{"compound": "Fe2Ni3Pd3", "space_group": "Pmmm, No. 47", "system": "-1% (001) biaxial strain", "method": "GGA-PBEsol", "DOS near EF (about ±0.2 eV) [states/eV per atom]": 0.808, "near-EF spin polarization [%]": -61.53, "largest on-site spin moment [Bohr magnetons]": 3.059, "magnetocrystalline anisotropy energy E_MCA (positive favors an easy axis) [meV atom⁻¹]": 0.029, "MAE density (easy axis if positive) [MJ/m³]": 0.373, "element-resolved orbital moment for the most magnetic element [Bohr magnetons]": 0.063}
{"compound": "GeLi2Se4Sr", "space_group": "I-42m, No. 121", "method": "DFT-LDA", "hole eff. mass (directional harmonic avg.) [m0]": 0.553}
{"compound": "Pt3V", "space_group": "I4/mmm, No. 139", "system": "at the lattice parameters of VAg3", "method": "DFT-LDA", "net magnetization [μ_B/atom]": 0.10, "observed": "unstrained Pt3V (I4/mmm): saturation moment per atom 0.025 μB (4.2 K, high-field magnetization to 150 kOe)"}
{"compound": "BrH", "space_group": "Fm-3m, No. 225", "system": "at p = 1.5 GPa", "method": "r2SCAN+rVV10", "V/N [Å³ per atom]": 13.8, "observed": "BrH (Cmc21) at ambient pressure: volume 23.36 Å³/atom (diffraction)"}
{"compound": "Au9MnTa2", "space_group": "P4/mmm, No. 123", "method": "GGA-PBEsol", "remark": "doubtful", "mean nearest-neighbor separation [Å]": 2.848, "cell parameter along the c axis [Å]": 11.88}
{"compound": "Al3LuNi2", "space_group": "P6/mmm, No. 191", "method": "GGA-PBE", "formation energy from the elements [eV/atom]": -0.65}
{"compound": "Ta3PdAu2", "space_group": "P4/mmm", "method": "MACE-MPA-0 (machine-learned potential)", "bulk elastic modulus [GPa]": 213}
{"compound": "AlGaN4Sc2", "space_group": "I-4, No. 82", "method": "GGA-PBEsol", "bulk elastic modulus [GPa]": 167}
{"compound": "Hg2STe", "space_group": "P1, No. 1", "system": "under uniaxial strain of +3.6% in the [100] direction, other dimensions fixed", "method": "GGA-PBEsol", "energy relative to the unstrained structure [meV atom⁻¹]": 3.092, "axial stress under uniaxial loading (tensile positive) [GPa]": 1.007}
{"compound": "CrPt2Zn", "space_group": "P4/mmm, No. 123", "method": "GGA-PBEsol", "net magnetization [μ_B/atom]": 0.00}
{"compound": "As2CrNi3", "space_group": "Ibam, No. 72", "method": "PET-OMat-S (machine-learned potential)", "lowest optical phonon frequency at Γ (imaginary shown as negative) [cm^-1]": -25.29}
{"compound": "GaO6Y3", "space_group": "Cmc2_1, No. 36", "system": "+2.4% [100] uniaxial strain", "method": "HSE06+BSE", "RI at 589 nm (incl. excitons)": 2.052}
{"compound": "Al4Ga2PSb5", "space_group": "P3m1, No. 156", "method": "HSE12", "strong optical absorption onset E_onset at 10 μm⁻¹ [eV]": 2.785, "power reflection coefficient at 589 nm [%]": 31.79, "refractive index n (λ = 589 nm)": 3.581, "optical constant k at λ = 589 nm": 0.118, "refractive index n (λ = 193 nm)": 1.155, "optical constant k at λ = 193 nm": 2.826}
{"compound": "Si8Ge3C3Sn2", "space_group": "Pm", "system": "at 3 GPa", "method": "r²SCAN", "V/N [Å³ per atom]": 17.4}
{"compound": "FeGa3Mn2", "space_group": "P4/mmm, No. 123", "method": "GGA-PBEsol", "net magnetization [μ_B/atom]": 0.33}
{"compound": "C5H4N2O3S2", "space_group": "P-1, No. 2", "system": "at p = 4 GPa", "method": "HSE06+D3", "calculated direct band gap [eV]": 3.127}
{"compound": "CdMg2O4Zn", "space_group": "C2/m, No. 12", "method": "MS2", "remark": "doubtful: it includes the strain energy of another functional's geometry", "formation energy from the elements [eV/atom]": -1.92}
{"compound": "Fe2Mg4Rh8ScZr", "space_group": "I4/mmm, No. 139", "method": "PET-OMat-S (machine-learned potential)", "elastic constant C44 [GPa]": 75.69, "polycrystalline Poisson's ratio ν (Hill average)": 0.302, "polycrystalline longitudinal elastic wave velocity vl [km s⁻¹]": 5.392, "polycrystalline transverse sound velocity [km s⁻¹]": 2.874, "ΘD (elastic) [K]": 386.4}
{"compound": "Au5Pt", "space_group": "P-62m, No. 189", "method": "BEEF-vdW", "V/N [Å³ per atom]": 18.2}
{"compound": "Hf4NiPd7Pb4", "space_group": "P-43m", "method": "r²SCAN", "formation energy from the elements [eV/atom]": -0.45}
{"compound": "ScZn3AlO6", "space_group": "R3m", "system": "at 3 GPa", "method": "HSE", "calculated direct band gap [eV]": 3.930}
{"compound": "O6Sr2TaZr", "space_group": "Fm-3m, No. 225", "method": "OFR2", "DOS near EF (about ±0.2 eV) [states/eV per atom]": 0.197}
{"compound": "WTeO6", "space_group": "P-3", "method": "HSEsol", "strong optical absorption onset E_onset at 10 μm⁻¹ [eV]": 3.675, "power reflection coefficient at 589 nm [%]": 17.51, "refractive index n (λ = 589 nm)": 2.439, "optical constant k at λ = 589 nm": 0.000, "refractive index n (λ = 193 nm)": 1.623, "optical constant k at λ = 193 nm": 1.361}
{"compound": "TaCoNiAl5", "space_group": "Pmm2", "method": "HSE", "bulk elastic modulus [GPa]": 147}
{"compound": "C3Nb4TaV", "space_group": "Cm, No. 8", "method": "HSE", "DOS near EF (about ±0.2 eV) [states/eV per atom]": 0.273}
{"compound": "Al6BAs7", "space_group": "R3m", "method": "MACE-MPA-0 (machine-learned potential)", "formation energy from the elements [eV/atom]": -0.32}
{"compound": "CaMgHg2Zn3S7", "space_group": "Cm", "system": "at 1.5 GPa", "method": "HSE", "calculated direct band gap [eV]": 2.462}
{"compound": "CoCuNi2Pt4", "space_group": "P4mm, No. 99", "method": "optPBE-vdW", "net magnetization [μ_B/atom]": 0.56}
{"compound": "Tl4O5Te", "space_group": "I4/m", "method": "SevenNet-l3i5 (machine-learned potential)", "remark": "without LO-TO splitting", "ω_max(Γ) [cm^-1]": 625}
{"compound": "BaGePt", "space_group": "P2_13, No. 198", "method": "r²SCAN", "DOS near EF (about ±0.4 eV) [states/eV per atom]": 0.274}
{"compound": "N2ScY", "space_group": "C2, No. 5", "system": "+1% (010) biaxial strain", "method": "r²SCAN", "calculated electronic band gap [eV]": 0.46}
{"compound": "Ag3CuTi4Zr4", "space_group": "Cm, No. 8", "method": "GGA-PBEsol", "V/N [Å³ per atom]": 18.1}